Calculated properties

Calculations on Pd2PtZr (space group P4/mmm) with DFT-PBEsol yield an elastic Debye temperature θD of 361.6 K.
With DFT-r2SCAN, we obtain for ordered Rb0.5Na0.5ZnP (space group P4mm) (remark: doubtful: two programs disagree under PBEsol) a mean high-frequency relative permittivity of 7.480 and a n∞ (orientational average) of 2.735.
Calculations on RuCrZrTi (space group P4mm) with LAK (remark: doubtful: it includes the strain energy of another functional's geometry) yield an E_f of -0.27 eV per atom.
With DFT-PBEsol, we obtain for ordered Mg0.5Zn3.5S3O (space group P3m1) an E_f of -1.03 eV per atom.
With HSE06+BSE, we obtain for chalcopyrite lithium indium sulfide (space group I-42d) a refractive index at 589 nm including excitonic effects of 2.431. As measured, LiInS2 (Pna21) has a refractive index of 2.0595 (at 10600 nm, greatest principal value, 293 K).
With DFT-PBEsol, we obtain for Ru5Ta (space group Cmmm) a lowest ω_opt(Γ) (< 0 if imaginary) of 105.5 1/cm.
With DFT-PBEsol, we obtain for Ag3Mg2Ca (space group P4/mmm) a lowest ω_opt(Γ) (< 0 if imaginary) of 70.02 1/cm.
With DFT-HSE06, we obtain for ordered Rb0.5K0.5AuSe0.5S0.5 (space group Amm2) ((001) in-plane biaxial strain of +1%) a computed band-gap energy of 2.86 eV.
With AM05, we obtain for ordered MnAl0.5In1.5 (space group Fmmm) a computed band-gap energy of 0.00 eV.
With DFT-r2SCAN, we obtain for ordered CaHf0.5Zr0.5Sb0.5P1.5 (space group Pm) (remark: without LO-TO splitting) a maximum zone-center phonon frequency (no LO-TO splitting) of 315 1/cm.
With MACE-MPA-0+D3(BJ) (machine-learned potential), we obtain for ordered Mg0.5Zn0.5O (space group R3m) a cell volume per atom of 12.0 Å³/atom.
With DFT-r2SCAN, we obtain for W6AlTa (space group P4/mmm) an intrinsic resistivity at 300 K of 29.0 μΩ·cm.
With DFT-r2SCAN, we obtain for K2PbCl6 (space group P-3m1) (remark: without LO-TO splitting) a maximum zone-center phonon frequency (no LO-TO splitting) of 278 1/cm.
Calculations on SrCaMg4P2As2 (space group Cm) with PET-MAD-S 1.6 (machine-learned potential) yield an E_f of -1.14 eV per atom.
With HSEsol, we obtain for Mo4Ta (space group I4/m) a density of states N(E) averaged over approximately EF ± 0.2 eV of 0.373 states/eV per atom.
With rVV10, we obtain for 1T-Gd2CCl2 a unit cell dimension a of 3.781 Å, a lattice parameter c of 9.189 Å, a crystallographic density Dx of 5.801 g cm⁻³ and an avg. NN distance rNN of 2.672 Å. Measurements on it find a = 3.763, c = 9.459 Å (diffraction).